Simulation summary

stannite silver zinc tin sulfide | r²SCAN | energy of formation: -0.48 eV/atom
NbMnCo4 (space group F-43m) | r²SCAN | bulk modulus: 187 GPa
In3Se4 (210) surface (space group #227) | r²SCAN+rVV10 | surface energy: 0.37 J/m2
Ag2GaBTe4 (space group #82) | HSE06 | volume: 27.5 Å³/atom
MgNiF6 (space group Fm-3m) | r²SCAN | net moment: 0.00 μB/atom
PbCu2O2 (space group #15) | Boltzmann equation in r²SCAN+U | share of the lattice thermal conductivity that is tunnelling between modes at 300 K by the Boltzmann equation in r2SCAN+U: 6.18 % | ratio of the best direction's lattice thermal conductivity to the worst's at 300 K by the Boltzmann equation in r2SCAN+U: 1.34 | lattice thermal conductivity in its worst direction at 300 K by the Boltzmann equation in r2SCAN+U: 2.39 W/(m K) | mean width of the phonons, as a share of their frequency, at 300 K by the Boltzmann equation in r2SCAN+U: 2.38 % | mean lattice thermal conductivity at 300 K by the Boltzmann equation in r2SCAN+U: 2.67 W/(m K)
IrSb2 (space group P21/c), temperature: 600 | Boltzmann equation in the hybrid HSE06 | mean lattice thermal conductivity at 600 K by the Boltzmann equation in HSE06: 10.51 W/(m K) | lattice thermal conductivity in its worst direction at 600 K by the Boltzmann equation in HSE06: 9.17 W/(m K) | ratio of the best direction's lattice thermal conductivity to the worst's at 600 K by the Boltzmann equation in HSE06: 1.24 | mean width of the phonons, as a share of their frequency, at 600 K by the Boltzmann equation in HSE06: 0.50 % | share of the lattice thermal conductivity that is tunnelling between modes at 600 K by the Boltzmann equation in HSE06: 1.06 %
Gd4O4Se3 (space group #8) | r²SCAN | shear modulus: 42 GPa | Young's modulus: 110 GPa
pyrite-type NiSe2 (space group Pa-3) | r²SCAN | density: 6.55 g/cm³ | energy above competing phases: -36 meV/atom | cohesive energy: 3.56 eV/atom; vs lab value: density 6.7948 g/cm³ (300 K)
powellite (calcium molybdate) | PBE0, of the electrons alone, at long wavelengths | birefringence: 0.001 | refractive index: 1.872; vs lab value: size of the birefringence 0.011 (powellite, at 589 nm), refractive index 1.97
manganese metal (110) surface (space group #229) | r²SCAN | work function: 4.34 eV; vs lab value: Mn (α, I-43m): work function 3.83 eV
BaSn3O4 (space group #190) | HSE06 | calculated band gap: 2.58 eV
ScNi2In (space group #225) | r²SCAN | volume: 15.1 Å³/atom
As2OSe2 (10-1) surface (space group #2) | r²SCAN+rVV10 | ionization energy: 5.60 eV
BaTiOF4 (space group Pbcm), gap: HSE06, wavelength: 589, thickness: 500 | r²SCAN | calculated Kane energy of the transition across the least direct gap: 1.03 eV
Zn2P2S6 (space group C2/m) | r²SCAN+rVV10 | shear modulus: 21 GPa | Young's modulus: 52 GPa
TcNi7 (space group #225) | r²SCAN | shear modulus: 96 GPa | Young's modulus: 251 GPa
AgCu2AsTe4 (102) surface (space group #121) | r²SCAN+rVV10 | surface energy: 0.41 J/m2
Ta3Nb2Ru (space group #74) | r²SCAN | volume: 17.1 Å³/atom
gamma-selenium(IV) oxide | r²SCAN+rVV10 | volume: 13.9 Å³/atom; vs lab value: SeO2 (P42/mbc): volume 14.75 Å³/atom (286 K, diffraction)
Cd3BeS4 (space group I-42m) | r²SCAN, for one domain at 0 K | size of the longitudinal piezoelectric coefficient d along c: 0.0 pC/N
HfTi2N (space group Cmmm) | the Boltzmann equation for a metal (on r²SCAN's electron-phonon coupling, with PBEsol's spin-orbit correction) | mean free path of electrons at 300 K in r2SCAN, with any correction for spin-orbit coupling: 8.8 nm | phonon-limited resistivity at 300 K in r2SCAN, with any correction for spin-orbit coupling: 21.97 μΩ cm | resistivity at 300 K of a square wire 8 nm wide in r2SCAN, with any correction for spin-orbit coupling: 35.1 μΩ cm | Drude lifetime of the electrons at 300 K: 17.7 fs | ratio of the highest to the lowest resistivity by direction in r2SCAN, with any correction for spin-orbit coupling: 1.70 | phonon-limited resistivity at 300 K along the best direction in r2SCAN, with any correction for spin-orbit coupling: 18.42 μΩ cm
ordered ZnSe0.75S0.25 (space group #160), temperature: 600, bands: hse06, doping: 19 | r²SCAN's bands fitted to HSE06's (with spin-orbit coupling) | band gap of the bands used, in HSE06 with spin-orbit coupling, negative for an overlap: 2.40 eV
FePd4 (001) surface (space group #87) | r²SCAN | surface energy: 1.75 J/m2